DFT-r2SCAN run on trigonal Ta3GaC2 (No. 164), (0001) facet finished: surface energy = 2.05 J/m2
DFT-r2SCAN run on rhombohedral CsTl3F4 (No. 160) finished: net moment = 0.00 μB/atom
DFT-r2SCAN run on cubic NiSeS (No. 198) finished: net moment = 0.00 μB/atom
DFT-HSE06 run on rhombohedral La3SbO3F3 (No. 160) finished: calculated band gap = 1.84 eV
DFT-r2SCAN run on triclinic CaB8O7N4 (No. 1) finished: shear modulus = 44 GPa, Young's modulus = 113 GPa
DFT-PBE run on ZrGa2-type TiAl2 finished: volume = 16.0 Å³/atom; vs experiment: volume 16.09 Å³/atom (diffraction)
DFT-r2SCAN run on monoclinic CsRbSn2 (No. 15) finished: density = 4.04 g/cm³, energy above competing phases = 9 meV/atom, cohesive energy = 2.37 eV/atom
DFT-r2SCAN run on rhombohedral Ag5Gd2In3O10 (No. 166) finished: density = 7.15 g/cm³, energy above competing phases = 36 meV/atom, cohesive energy = 4.56 eV/atom
DFT-HSE06 run on orthorhombic CsPO3 (No. 62) finished: calculated band gap = 6.64 eV
r2SCAN+rVV10 run on orthorhombic LiAlS2 (No. 33) finished: density = 2.07 g/cm³, energy above competing phases = -77 meV/atom, cohesive energy = 4.35 eV/atom
DFT-r2SCAN run on Ta2CAs (P63/mmc) finished: volume = 14.2 Å³/atom
DFT-r2SCAN run on Mg2(SeO3)(TeO3) (Pmn21) finished: energy of formation = -1.79 eV/atom
DFT-PBEsol run on orthorhombic Ta3O7F (No. 35) finished: net moment = 0.00 μB/atom
r2SCAN+U run on hexagonal K3NiCl5 (No. 193) finished: calculated least direct gap = 1.44 eV
r2SCAN+D4 run on orthorhombic S8O (No. 36) finished: calculated band gap = 2.38 eV
r2SCAN+D4 run on monoclinic WO3 (No. 11) finished: energy of formation = -2.26 eV/atom; vs experiment: WO3 (P21/c): formation enthalpy -195.7 kcal/mol (298 K)
the Hubbard-I limit (on PBEsol, with multiplets scaled to measurement) run on double perovskite Ba2EuSbO6 finished: charge-transfer energy from the filled bands to the 4f shell = 3.37 eV, valence of the lanthanide in the Hubbard-I limit = 3
DFT-PBE run on cubic LaAuSn (No. 216) finished: volume = 28.6 Å³/atom
DFT-r2SCAN run on orthorhombic HfMnSi2 (No. 55) finished: density = 8.37 g/cm³, energy above competing phases = -20 meV/atom, cohesive energy = 5.35 eV/atom, states at Fermi level = 0.23 per eV per atom
DFT-HSE06 run on cubic LiRhO2 (No. 227) finished: calculated band gap = 3.39 eV
PBEsol+DMFT at 600 K run on tetragonal Ac2NiAlO6 (No. 139), double counting: following, kelvin: 600 finished: magnetic ions' share of the states at the poorer edge of that gap = 0.0 %
DFT-PBE run on orthorhombic SrSiB2O6 (No. 40) finished: net moment = 0.00 μB/atom
DFT-r2SCAN run on rhombohedral NbSeBr (No. 160) finished: calculated band gap = 0.60 eV
DFT-r2SCAN run on rhombohedral CsNa3Se2 (No. 166) finished: density = 3.12 g/cm³, energy above competing phases = 75 meV/atom, cohesive energy = 2.71 eV/atom